Formula  Space group  System  measured  Functional  Remark  Result
Hf₃TiCr₂Si₄  Amm2, No. 38  -  -  SevenNet-0 (machine-learned potential)  -  G_VRH 59.15 GPa; Hill-averaged Young's modulus 158.4 GPa; highest zone-center phonon frequency of the computed cell 489.7 cm⁻¹; Poisson's ratio from the Hill-averaged bulk and shear moduli 0.339; longitudinal sound velocity v_l (polycrystalline) 5.351 km s⁻¹; shear sound speed (polycrystalline) 2.643 km s⁻¹
MgHgO₂  R3̄m, No. 166  In incorporated on the Mg sublattice (InMg), 1 in 13  -  r2SCAN+rVV10  -  calculated max. energy gap near E_F 2.299 eV; calculated HOMO-LUMO gap 0.000 eV
Cd4ZnHgSe5Te  Cm  -  -  r2SCAN meta-GGA  -  CBM effective mass 0.08 mₑ
CsTe  Pbam, No. 55  -  a = 11.629, b = 6.128, c = 4.96 Å (Rietveld refinement of powder diffraction data, on the paper's own axes)  HSE06 hybrid DFT  -  cell length a 6.273 Å; lattice constant b 11.79 Å; unit-cell edge length c 5.050 Å
WSSe  P-6m2  N substituting for S, 1 in 8  -  vdW-DF-cx  doubtful: it includes the strain energy of another functional's geometry  ΔE_sub 1.48 eV
vacancy-ordered double perovskite rubidium hexabromopalladate(110) slab  -  3.6 Å film  -  r2SCAN meta-GGA  -  calculated band gap 1.32 eV
IrRh₂(001) slab  I4₁/amd, No. 141  11.4 Å film  -  r2SCAN meta-GGA  -  E_surf 2.97 J/m^2
Ti₅Si₃N  P6₃/mcm, No. 193  neutral Ti-site vacancy (VTi) (17-fold site), 36-atom cell, from the pure elements  -  HSE06 hybrid DFT  doubtful: it includes the strain energy of another functional's geometry  E_form 4.60 eV
AuZn₅(010) slab  P2₁/m, No. 11  8.0 Å film  -  HSE06 hybrid DFT  -  work function Φ 3.75 eV
NiCu  R3̄m, No. 166  Co incorporated on the Ni sublattice (CoNi) (next to 3 Cu and 9 Ni), 25% Co  -  DFT (PBEsol)  -  near-Fermi-level density of states (DOS, window half-width ≈ 0.4 eV) 0.898 states/eV per atom; spin polarization ratio near the Fermi energy -29.45 %; total magnetization of the cell 2.211 μ_B; largest atomic spin magnetic moment 1.657 μ_B
La₃CoGaS₇  P6₃, No. 173  neutral Cu at an interstitial site (Cuᵢ), 24-atom cell, from the pure elements  -  HSE06 hybrid DFT  -  E_form 0.69 eV
MgAu2Ga  P63/mmc  (10-10) surface, 7.6 Å film  -  DFT (PBEsol)  doubtful  near-Fermi-level density of states (DOS, window half-width ≈ 0.2 eV) 0.349 states/eV per atom
Ir₂CoPt(112̄0) slab  R3m, No. 160  4.0 Å film  -  PBEsol+DMFT  -  calculated band gap 0.00 eV
YZn2Al2  I4/mmm  neutral Y-on-Al antisite, 25-atom cell, from the pure elements  -  PET-OMat-S (machine-learned potential)  -  E_form 1.79 eV
MgGa2Se2Te2  C2  Li substituting for Mg, 1 in 5  -  r2SCAN meta-GGA  -  ΔE_sub 1.02 eV
PdBiAs  P2₁3, No. 198  -  -  PET-MAD-S 1.6 (machine-learned potential)  -  formation energy -0.24 eV per atom
LaYMn4Si4  P4/mmm  neutral Mn-on-Si antisite (5-fold site), 30-atom cell  -  r2SCAN+rVV10  -  near-Fermi-level density of states (DOS, window half-width ≈ 0.4 eV) 0.637 states/eV per atom; spin polarization ratio near the Fermi energy -25.48 %; total magnetization of the cell 31.27 μ_B; largest atomic spin magnetic moment 3.174 μ_B
alpha-cobalt  P6₃/mmc, No. 194  substitutional Be dopant (BeCo), 1 in 36  -  TM  -  near-Fermi-level density of states (DOS, window half-width ≈ 0.4 eV) 0.923 states/eV per atom; spin polarization ratio near the Fermi energy -64.43 %; largest atomic spin magnetic moment 1.672 μ_B
BaSrF₂(112̄0) slab  R3̄m, No. 166  4.4 Å film  -  DFT (PBEsol)  doubtful: the average over energy may be far from the value at the Fermi level itself, and can even change the other way  near-Fermi-level density of states (DOS, window half-width ≈ 0.2 eV) 0.449 states/eV per atom
Hf₄AuGeN₂  P6̄m2, No. 187  neutral Ge-site vacancy (VGe), 32-atom cell  -  OFR2  -  near-Fermi-level density of states (DOS, window half-width ≈ 0.4 eV) 0.427 states/eV per atom
K₄Cu₂SbBi  Amm2, No. 38  Sn incorporated on the Sb sublattice (SnSb), 1 in 4  -  mBEEF  -  calculated max. energy gap near E_F 0.478 eV; calculated HOMO-LUMO gap 0.000 eV
MnNiCu₂  I4/mmm, No. 139  Fe incorporated on the Mn sublattice (FeMn), 1 in 9  -  DFT (PBEsol)  -  near-Fermi-level density of states (DOS, window half-width ≈ 0.4 eV) 0.512 states/eV per atom; spin polarization ratio near the Fermi energy -13.03 %; total magnetization of the cell 36.27 μ_B; largest atomic spin magnetic moment 3.428 μ_B
AgCu2BiF8  I-4  neutral Cu vacancy (site 1 of 2), 24-atom cell  -  r2SCAN meta-GGA  -  largest atomic spin magnetic moment 0.769 μ_B
Cr2Pd2C  R-3m  (10-11) surface, 7.2 Å film  -  HSEsol  -  calculated band gap 0.00 eV
CsPbAs  Cm  Rb substituting for Cs, 1 in 12  -  HSE06 hybrid DFT  doubtful: it includes the strain energy of another functional's geometry  ΔE_sub 0.05 eV
AuCu3In  C2/c  Ag substituting for In, 1 in 6  -  r2SCAN meta-GGA  -  ΔE_sub 0.43 eV
SnTe₂ (tin ditelluride)  P6₃mc, No. 186  Al incorporated on the Sn sublattice (AlSn), 1 in 8  -  r2SCAN+D3(BJ)  -  near-Fermi-level density of states (DOS, window half-width ≈ 0.4 eV) 0.457 states/eV per atom
RbScCr₂O₈  C2/m, No. 12  -  -  HSE06+SOC  -  calculated max. energy gap near E_F 3.786 eV; calculated HOMO-LUMO gap 3.786 eV
Nb₈Ta₃AlMo₄  Pm3̄m, No. 221  -  -  DFT (PBEsol)  -  near-Fermi-level density of states (DOS, window half-width ≈ 0.4 eV) 0.898 states/eV per atom
YCuSTe(010) slab  P2₁/c, No. 14  3.7 Å film  -  SevenNet-0+D3(BJ) (machine-learned potential)  -  E_surf 0.82 J/m^2
Ta2V3Sn  P63/mmc  Ga substituting for Sn, 16.7% Ga  -  r2SCAN meta-GGA  -  cell length a 5.035 Å; unit-cell edge length c 8.655 Å; mean dopant-site bond length (CN = 12) 2.756 Å; ΔV_atom/V_atom -1.160 %
Mg₃Cd₂ZnSe₆  P3m1, No. 156  Bi incorporated on the Se sublattice (BiSe) (next to 1 Mg and 3 Zn), 1 in 24  -  r2SCAN+D3(BJ)  doubtful: the moment doesn't fit the electron count, so bands are partly filled on this k-mesh  total magnetization of the cell 0.778 μ_B; largest atomic spin magnetic moment 0.220 μ_B